Computed values

Q: What does MACE-MPA-0 (machine-learned potential) give for dinickel boride in P63/mmc, #194?
A: The bulk modulus is 185 GPa.
When Ni2B (I4/mcm) is measured, the bulk modulus is 236.8 GPa (powder, high-pressure X-ray diffraction).

Q: What does r²SCAN give for GdKSe2 in R-3m?
A: The bulk modulus is 41 GPa.

Q: What does r²SCAN give for Cr4Zn2CN in P-3m1, #164 (remark: doubtful: the cells may be in different spin or electronic states, so their differences needn't come from the stated change)?
A: The bulk modulus is 191 GPa.

Task: estimate the GGA-PBEsol result for CaPtN in P42/mmc (on the lattice of BaPtN).
Answer: bulk modulus 54 GPa

Q: What does PET-OMat-S (machine-learned potential) give for Nb3Ni2Si3Ge in Cm?
A: The bulk modulus is 179 GPa.

Task: estimate the MACE-MPA-0 (machine-learned potential) result for Mn2Fe5Al in I4/mmm, #139.
Answer: bulk modulus 141 GPa

Q: What does GGA-PBEsol give for ScHfP in P4/nmm, #129?
A: The bulk modulus is 120 GPa.

Q: What does PET-MAD-S 1.6 (machine-learned potential) give for lutetium monogermanide in Cmcm, #63?
A: The bulk modulus is 90 GPa.

Q: What does PET-OMat-S (machine-learned potential) give for EuMnAlIn2 in P4/mmm, #123?
A: The bulk modulus is 58 GPa.

Q: What does GGA-PBEsol give for W3Ir2Ni in P4/mmm?
A: The bulk modulus is 333 GPa.

Task: estimate the GGA-PBEsol result for Ru3Sn4 in R-3m, #166.
Answer: bulk modulus 153 GPa

Task: estimate the PET-OMAD-S (machine-learned potential) result for Y2SnTe4 in P1 (P1 order).
Answer: bulk modulus 31 GPa